DFT results

Compound & Symmetry & System & expt. & Method & Remark & Result \\
\hline
Pt2CoW & I4/mmm & (100) slab, 3.8 Å film & - & MACE-MPA-0 (machine-learned potential) & - & surface formation energy 2.26 J m⁻² \\
Sn3Hf2S9Se & Cm & isolated sheet, 2 layers & - & rev-vdW-DF2 & - & conduction band minimum below the vacuum level 5.57 eV \\
PdPtLa2 & - & (11-20) thin film, about 8 Å thick ({110} on the underlying cubic axes), with Gd for the outermost La & - & PBEsol & - & mean NN distance 2.793 angstrom; vertical height h between the lowest and highest atoms 6.336 angstrom; nearest-neighbor distance between a substituted site and the rest of the film 2.752 angstrom \\
AgCd3Ca4 & Im-3m & - & - & r²SCAN+SOC & - & average DOS within approximately ±0.4 eV of the Fermi level 0.655 states/eV per atom \\
CrCsTe2 & R3m & neutral F in an interstitial position (F_i), 28-atom cell & - & HSE06 & - & calculated largest energy gap near the Fermi level 0.829 eV; calculated E_LUMO − E_HOMO 0.000 eV; cell spin magnetic moment 20 μ_B; largest atomic spin magnetic moment 3.462 μ_B \\
LiNbO3-type MgTiO3 & R3c & Cd substituting for Ti, 1 in 8 & - & PBEsol & - & strong optical absorption onset E_onset at 10 μm⁻¹ 0.595 eV; reflectivity R(λ = 589 nm) 11.97 %; refractive index at a wavelength of 589 nm 2.051; absorption index k at 589 nm 0.108; refractive index at a wavelength of 193 nm 2.309; absorption index k at 193 nm 1.026 \\
CuBaSi & P2_13 & neutral Si antisite on the Cu site (Si_Cu), 24-atom cell, from the pure elements & - & PBEsol & - & E_form -0.18 eV \\
TiCa4N4 & P-1 & Ta at the Ti position (Ta_Ti), 1 in 4 & - & PBEsol & - & substitution energy E_sub 0.66 eV \\
Ta5W4Ru & - & (110) film, about 9 Å thick, with Ni for the outermost Ru & - & HSE06 & - & calculated band-gap energy 0.00 eV \\
GaAl2In2P4As & Imm2 & - & - & r²SCAN & - & heat of formation -0.53 eV atom⁻¹ \\
PbTe2 & Pa-3 & (001) slab, 11.4 Å film & - & HSE06 & - & calculated band-gap energy 0.90 eV \\
Ti4HfC5 & I4/m & - & - & PBEsol & - & V/N 10.4 Å³ per atom \\
HgCdS2 & - & (100) thin film, about 10 Å thick ({110} on the underlying cubic axes), with Se for the outermost S & - & LDA & - & conduction band minimum below the vacuum level 4.73 eV \\
CuYSe2 & P3m1 & (11-20) slab, 6.1 Å film & - & N12-SX & - & calculated band-gap energy 1.97 eV \\
Zn5LiCu8 & C2/m & - & - & r²SCAN+D3(BJ) & doubtful: it includes the strain energy of another functional's geometry & E_mix (ref. Cu4Zn3 and Cu4Li3, both Immm) -20.73 meV/atom \\
Al4Ni2CoIr & Pmm2 & - & - & r²SCAN & doubtful: the average over energy may be far from the value at the Fermi level itself, and can even change the other way & average DOS within approximately ±0.4 eV of the Fermi level 0.449 states/eV per atom \\
Pd8Pt4Ba & C2/m & neutral interstitial Pt (Pt_i), 26-atom cell & - & r²SCAN & - & maximum atomic displacement in the host lattice 1.316 angstrom \\
TaInO4 & Cmmm & (100) slab, 10.1 Å film & - & r²SCAN & - & calculated band-gap energy 0.28 eV \\
Cu2BaRb9Sb4 & P1 & middle pair & - & LDA & doubtful & cell spin magnetic moment 0.000 μ_B \\
In6RhPt7Sc2 & Pm & - & - & PBEsol & doubtful: the cell and its end members may not have kept one structure & E_mix (ref. ScRh4In3 and ScPt4In3, both R-3m) 4.455 meV/atom \\
scheelite NbLaO4 & - & - & NbLaO4 (C2/c): optical gap = 4.35 eV (from a fit that allows for excitons, at an unstated temperature, by diffuse reflectance, on a powder) & HLE17 & - & calculated largest energy gap near the Fermi level 3.357 eV; calculated E_LUMO − E_HOMO 3.357 eV \\
Ga5PAs2Sb2 & P1 & neutral P antisite on the Ga site (P_Ga) (site 2 of 5), 30-atom cell, from the pure elements & - & MACE-MPA-0 (machine-learned potential) & - & E_form 1.80 eV \\
HgPtCl6 & C2/m & sheet, 3 layers & - & SCAN+rVV10 & - & ionization potential (IP) 7.00 eV \\
pyrite-type MgO2 & - & In at the Mg position (In_Mg), 25% In & - & MS1 & - & cell spin magnetic moment 1 μ_B; largest atomic spin magnetic moment 0.430 μ_B \\